How well do first-principles methods describe kirchhoffite (CsSi2BO6)?

Volume
- lab: 13.66 Å³/atom (diffraction)
- calculated, r²SCAN: 13.78 Å³/atom